Q: What does r²SCAN+rVV10 give for a 2D slab of ordered InSe₀.₅S₀.₅ [Pm] (1 layer)?
A: The EA is 4.27 eV.

Task: estimate the r2SCAN result for a neutral W vacancy (next to 5 S and 1 Te) in a sheet of W₃S₅Te (27-atom cell) (remark: doubtful).
Answer: EA 4.85 eV

Q: What does LDA give for the (010) surface of CdBiS2Br [C2/m] (4.0 Å film)?
A: The EA is 4.25 eV.

Task: estimate the PBEsol result for the (112̄0) surface of BaCd₂CTe [P3m1] (6.6 Å film).
Answer: EA 3.49 eV

Q: What does PBEsol give for the (112̄0) surface of ordered In₀.₂₅Ga₀.₂₅Al₀.₅P [P3m1] (5.9 Å film)?
A: The EA is 4.55 eV.

Task: estimate the optB88-vdW result for a 2D slab of WSSe [P3̄m1] (3 layers) (remark: doubtful).
Answer: EA 4.54 eV

Q: What does PBE give for the (110) surface of sinoite (disilicon dinitride oxide) (9.4 Å film)?
A: The EA is 2.88 eV.

Q: What does PBE give for the (101̄0) surface of MgLiP [P6̄2m] (11.3 Å film)?
A: The EA is 3.13 eV.

Q: What does PBE give for the (11-20) surface of Si2CGe [P3m1] (6.8 Å film)?
A: The EA is 4.24 eV.

Q: What does LDA give for a 2D slab of orthorhombic germanium selenide (2 layers)?
A: The EA is 3.82 eV.
In the lab, GeSe (Pnma) shows an electron affinity of 4.27 eV (ionisation energy less the band gap).

Task: estimate the LDA result for the (112̄0) surface of AlBAs₂ [R3m] (16.4 Å film).
Answer: EA 4.65 eV

Q: What does BLYP give for the (112̄0) surface of NaScSTe [R3m] (6.0 Å film)?
A: The EA is 3.49 eV.

Q: What does HSE06 give for a 2D slab of Cu₂Bi₂Al₂S₃Cl₈ [P6₃/m] (2 layers)?
A: The EA is 4.72 eV.

Q: What does PBE+D3(BJ) give for a (0001) film of SiO2 (about 7 Å thick, with S for the outermost O)?
A: The EA is 4.21 eV.

Task: estimate the LDA result for the (112̄0) surface of CdBeSeTe [P3m1] (12.5 Å film).
Answer: EA 4.30 eV

Q: What does LDA give for the (110) surface of B1 strontium selenide (11.0 Å film)?
A: The EA is 2.72 eV.
Measurements on SrSe (Fm-3m) find an electron affinity of 1.77 eV (temperature dependence of conductivity and thermionic emission).

Task: estimate the LDA result for the (110) surface of magnesium metavanadate [C2/m] (9.8 Å film).
Answer: EA 5.20 eV

Task: estimate the HSE06@PBE result for the (100) surface of ordered Cd₀.₈Zn₀.₂Te [Imm2] (4.6 Å film).
Answer: EA 3.18 eV

Task: estimate the HSE06@PBE result for a 2D slab of ordered MoTe₀.₂₅S₀.₇₅Se (remark: doubtful).
Answer: EA 3.41 eV

Task: estimate the r2SCAN result for the (100) surface of Li3PS2Se2 [P-421m] (15.4 Å film).
Answer: EA 4.04 eV

Task: estimate the PBEsol result for the (100) surface of ZrSe2 [Pca21] (6.7 Å film).
Answer: EA 3.39 eV
Experimentally, ZrSe2 (P-3m1) has an electron affinity of 5.02 eV ((001) face, photoemission threshold minus known band gap).

Task: estimate the HSE06 result for a 2D slab of ordered Hf₀.₅Zr₀.₂₅Ti₀.₂₅S₂.
Answer: EA 5.22 eV

Task: estimate the HSEsol result for a 2D slab of platinum disulfide [P3̄m1] (1 layer).
Answer: EA 4.38 eV

Q: What does PBE give for the (001) surface of Ba2HfO4 [I4/mmm] (20.4 Å film)?
A: The EA is 0.93 eV.

Task: estimate the PBE+D3(BJ) result for the (112̄0) surface of CdZn₂Se₃ [P3m1] (8.3 Å film).
Answer: EA 4.14 eV

Q: What does r2SCAN give for the (112̄0) surface of ordered In₀.₆Ga₀.₄P₀.₄As₀.₆ [R3m] (4.1 Å film)?
A: The EA is 3.55 eV.

Q: What does optB86b-vdW give for the (001) surface of silicon (17.8 Å film, hydrogen-capped)?
A: The EA is 4.06 eV.

Task: estimate the HSE06@PBE result for the (100) surface of ordered GaP₀.₅As₀.₅ [Pmn2₁] (7.9 Å film).
Answer: EA 3.84 eV

Task: estimate the PBE+D3(BJ) result for the (112̄0) surface of RbLuOS [R3m] (3.7 Å film).
Answer: EA 2.00 eV

Q: What does LDA give for the (010) surface of SnSi₂Ge₃ [Imm2] (18.2 Å film, hydrogen-capped)?
A: The EA is 3.48 eV.

Task: estimate the r2SCAN result for the (100) surface of perovskite NaSbO3 [Pnma] (11.0 Å film).
Answer: EA 5.04 eV

Q: What does AM05 give for the (110) surface of Pb₃SeTe₂ [I4/mmm] (9.5 Å film)?
A: The EA is 3.70 eV.